- Ag3AuSe2 (R32), uniaxial ε_[11-20] = +2%, ε_⊥ = 0: HSE06 calculated bandgap 0.6 eV; vs observed: unstrained Ag3AuSe2 (I4132): band gap = 0.9 eV (powder, diffuse reflectance)